Computed values

Calculations on trigonal GaBAs₂(11-20) in No. 156 (14.6 Å film) with HSE06 yield a calculated band-gap energy of 0.61 eV.
With HSE06, we obtain for hexagonal HfRhGe in No. 189 a calculated band-gap energy of 0.00 eV.
With HSE06, we obtain for cubic strontium nitride fluoride in No. 227 a calculated band-gap energy of 2.48 eV.
Calculations on trigonal TaTi₂SiC₄(11-20) in No. 156 (8.2 Å film) with HSE06 yield a calculated band-gap energy of 0.00 eV.
With vdW-DF2, we obtain for orthorhombic BeGeN₂(010) in No. 33 (5.9 Å film) a calculated band-gap energy of 2.50 eV. When bulk BeGeN2 (Pmc21) is measured, the band gap is 4.9 eV (powder, diffuse reflectance).
Calculations on MgHf2Ir3 in P4/mmm with r²SCAN-L yield a calculated band-gap energy of 0.00 eV.
Calculations on tetragonal Sr₂CuCrO₃S(100) in No. 129 (3.9 Å film) with PBEsol+DMFT yield a calculated band-gap energy of 0.95 eV.
Calculations on orthorhombic Ca₃Al₂Si₂(010) in No. 71 (8.9 Å film) with LDA yield a calculated band-gap energy of 0.00 eV.
Calculations on monoclinic Bi₃SbSe₆(010) in No. 11 (4.1 Å film) with N12 yield a calculated band-gap energy of 1.49 eV.
Calculations on tetragonal RbKMgH₄(100) in No. 107 (10.1 Å film) with PBEsol+D3(BJ) yield a calculated band-gap energy of 2.48 eV.
With HSE06, we obtain for cubic Rb₂LaOsO₆(110) in No. 225 (12.1 Å film) a calculated band-gap energy of 0.00 eV.
Calculations on hexagonal thallium(I) bromide in No. 194 with TASK yield a calculated band-gap energy of 4.14 eV. In experiments on TlBr (cubic, Pm-3m), the band gap is 2.64 eV (4.2 K).
Calculations on the (110) surface of MoNi2Zn in P4/mmm (5.6 Å film) with HSE06 yield a calculated band-gap energy of 0.00 eV.
Calculations on cubic LaYAgZn in No. 216 with HSE06 yield a calculated band-gap energy of 0.00 eV.
With HSE06, we obtain for orthorhombic TeSeO₄ in No. 20 a calculated band-gap energy of 4.03 eV.
Calculations on cubic Ta₄CoRu₇Al₄ in No. 215 with HSE06 yield a calculated band-gap energy of 0.00 eV.
Calculations on BaMgZr2O6 in I-42m with mBJ yield a calculated band-gap energy of 4.71 eV.
Calculations on hexagonal Sc₃PtZn₃Si₂(10-10) in No. 189 (5.6 Å film) with HSE12s yield a calculated band-gap energy of 0.00 eV.
With HSE06, we obtain for tetragonal Ta₃In in No. 123 a calculated band-gap energy of 0.00 eV.
With r²SCAN+rVV10, we obtain for hexagonal Ti₃Ir₂NiGa₃(10-10) in No. 189 (6.1 Å film) a calculated band-gap energy of 0.00 eV.
With SOGGA11-X, we obtain for triclinic Rb₂InBiBr₄Cl₂ in No. 1 a calculated band-gap energy of 3.85 eV.
With HSE06, we obtain for the (100) surface of SrCaTi2O6 in I-42m (8.1 Å film) a calculated band-gap energy of 3.91 eV.
With HSE06+D3(BJ), we obtain for a sheet of Ga6Te2Se3S in Cm (1 layer) a calculated band-gap energy of 2.57 eV.
Calculations on the (11-20) surface of BaPtGa2 in R-3m (6.4 Å film) with HISS+SOC yield a calculated band-gap energy of 0.00 eV.
Calculations on tetragonal cesium perrhenate in No. 141 with WC yield a calculated band-gap energy of 4.27 eV.
Calculations on rhombohedral Ga₅N₂As₂Sb(11-20) in No. 160 (3.7 Å film) with PBEsol yield a calculated band-gap energy of 1.63 eV.
With HSE12, we obtain for a sheet of Mg2SeI2 in R-3m (1 layer) a calculated band-gap energy of 3.81 eV.
Calculations on tetragonal lanthanum cobalt oxyphosphide(100) in No. 129 (3.9 Å film) with PBEsol+DMFT yield a calculated band-gap energy of 0.00 eV. When bulk LaCoPO (P4/nmm) is measured, the band gap is 0 eV (metallic, no gap).
Calculations on hexagonal Fe₃Sn in No. 194 with HSE06 yield a calculated band-gap energy of 0.00 eV.
With HSEsol, we obtain for rhombohedral Sc₃BiN in No. 166 a calculated band-gap energy of 0.00 eV.
Calculations on monoclinic TaTe₂Br₂(110) in No. 12 (11.1 Å film) with PBEsol yield a calculated band-gap energy of 0.00 eV.
With HSE06, we obtain for tetragonal LaPd₅Al₂(100) in No. 139 (6.2 Å film) a calculated band-gap energy of 0.00 eV.